{"compound": "intermetallic LaAgGa2", "space_group": "R-3m, no. 166", "method": "AM05", "calculated band gap [eV]": 0.0}
{"compound": "intermetallic HfIr2Ga", "space_group": "I4/mmm, no. 139", "system": "ε_biax = -2.4% in the (001) plane, all other strains zero", "method": "PET-OMat-S (machine-learned potential)", "remark": "without LO-TO splitting", "highest zone-center phonon frequency [cm-1]": 212}
{"compound": "BCu2GaS4", "space_group": "I-4, no. 82", "system": "ε_[100] = +1.5%, uniaxial", "method": "PET-OMAD-S+D3(BJ) (machine-learned potential)", "energy relative to the unstrained cell [meV/atom]": 0.862, "uniaxial stress, positive in tension [GPa]": 1.220}
{"compound": "AlCa3Ga2NbO14Si2", "space_group": "C2, no. 5", "system": "ε_[100] = +1%, uniaxial", "method": "PBEsol", "remark": "without LO-TO splitting", "highest zone-center phonon frequency [cm-1]": 974}
{"compound": "In2AlN3", "space_group": "P3m1", "system": "at 15 GPa", "method": "vdW-DF-cx", "volume [Å³/atom]": 13}
{"compound": "monoclinic gallium oxide", "system": "+2.4% (100) biaxial strain", "method": "GFN1-xTB (tight binding)", "energy relative to the unstrained cell [meV/atom]": 4.465, "mean in-plane stress, positive in tension [GPa]": 2.360}
{"compound": "Pd3Cu", "space_group": "Pm-3m", "method": "r2SCAN+SOC", "density of states within about 0.4 eV of the Fermi level [states/eV per atom]": 0.919}
{"compound": "In7N2P5", "space_group": "R3m, no. 160", "method": "PBEsol", "elastic constant C44 [GPa]": 28.57, "Poisson's ratio (Hill average)": 0.316, "Vickers hardness (empirical estimate) [GPa]": 4.749, "longitudinal speed of sound in a polycrystal [km/s]": 4.730, "transverse speed of sound in a polycrystal [km/s]": 2.452, "elastic Debye temperature [K]": 290.0}
{"compound": "Tl2SrSnTe4 (thallium strontium tin telluride)", "space_group": "I-42m, no. 121", "method": "r2SCAN", "remark": "doubtful", "mean electron effective mass [m_e]": 0.47}
{"compound": "AlRhF6 (aluminum rhodium fluoride)", "space_group": "R-3, no. 148", "method": "PBEsol", "bulk modulus [GPa]": 51}
{"compound": "sodium hafnate (Na2HfO3)", "space_group": "C2/c, no. 15", "method": "SevenNet-l3i5 (machine-learned potential)", "formation energy [eV/atom]": -2.6}
{"compound": "ZnSiN2", "space_group": "I-42d", "system": "-2% biaxial strain in the (110) plane", "method": "HSE06", "lowest optical phonon at the zone centre (negative if imaginary) [cm⁻¹]": 188.3}
{"compound": "CdZn4Se4Te", "space_group": "R3m", "system": "at 1.5 GPa", "method": "HSE06", "calculated smallest direct gap [eV]": 0.703}
{"compound": "BiCa3N", "space_group": "P6_3/mmc, no. 194", "system": "using the Ca3NSb cell parameters", "method": "HSE06", "lowest optical phonon at the zone centre (negative if imaginary) [cm⁻¹]": 53.46}
{"compound": "BaSrPb4Te6 (barium strontium lead telluride)", "space_group": "C2/m, no. 12", "method": "PBEsol", "volume [Å³/atom]": 35}
{"compound": "intermetallic CuGaAl", "space_group": "P4/nmm, no. 129", "method": "MACE-MPA-0 (machine-learned potential)", "lowest optical phonon at the zone centre (negative if imaginary) [cm⁻¹]": 104.0}
{"compound": "intermetallic PtPd2Cd", "space_group": "P4/mmm, no. 123", "method": "PET-OMAD-S (machine-learned potential)", "shear modulus (Hill average) [GPa]": 48.86, "Young's modulus (Hill average) [GPa]": 134.0, "elastic constant C11 [GPa]": 205.7, "elastic constant C12 [GPa]": 151.3, "elastic constant C13 [GPa]": 160.9, "elastic constant C33 [GPa]": 206.7}
{"compound": "MgCd2Zn2Se5 (magnesium cadmium zinc selenide)", "space_group": "Imm2, no. 44", "method": "r2SCAN", "volume [Å³/atom]": 26}
{"compound": "Sb3Sc4Se", "space_group": "Pmm2, no. 25", "method": "PBEsol", "bulk modulus [GPa]": 74}
{"compound": "Li2BaSrSb2 (lithium barium strontium antimonide)", "space_group": "P-3m1, no. 164", "method": "PBEsol", "remark": "doubtful", "mean electronic relative permittivity": 10.74, "long-wavelength refractive index (mean over directions)": 3.277}
{"compound": "Mg2H2O3", "space_group": "P-3m1", "system": "-1% uniaxial strain along [11-20]", "method": "r2SCAN+D3(BJ)-ATM", "calculated smallest direct gap [eV]": 4.795}
{"compound": "YTi2Al4", "space_group": "I4/mmm", "method": "HSE06", "density of states within about 0.2 eV of the Fermi level [states/eV per atom]": 0.647}
{"compound": "TaNbMo8", "space_group": "P-1", "method": "BEEF-vdW", "density of states within about 0.4 eV of the Fermi level [states/eV per atom]": 0.544, "energy of mixing from TaMo4 and NbMo4 in the I4/m structure [meV/atom]": 0.042}
{"compound": "diamond (carbon)", "system": "ε_[111] = -1.2%, uniaxial", "method": "HSE06", "calculated band gap [eV]": 5.4, "experimental value": "unstrained C (diamond, Fd-3m): band gap 5.5 eV"}